Q: What does MACE-MPA-0 (machine-learned potential) give for AuMnSb in P4/nmm, No. 129?
A: The volume is 20 Å3/atom.
Measurements on AuMnSb (F-43m) find a volume of 21.58 Å³/atom (diffraction).

Task: estimate the DFT (PBE) result for Sn2CGe in R3m, No. 160 ((10-10) in-plane biaxial strain of -1.5%).
Answer: unit cell dimension c 19.83 Å, ρ 5.941 g/cm^3, mean nearest-neighbour distance 2.335 Å, shortest Ge–neighbor distance in the first coordination shell 2.562 Å, distance from germanium to the furthest atom in its first coordination sphere 2.651 Å and strain along the (10-10) plane normal 1.224 %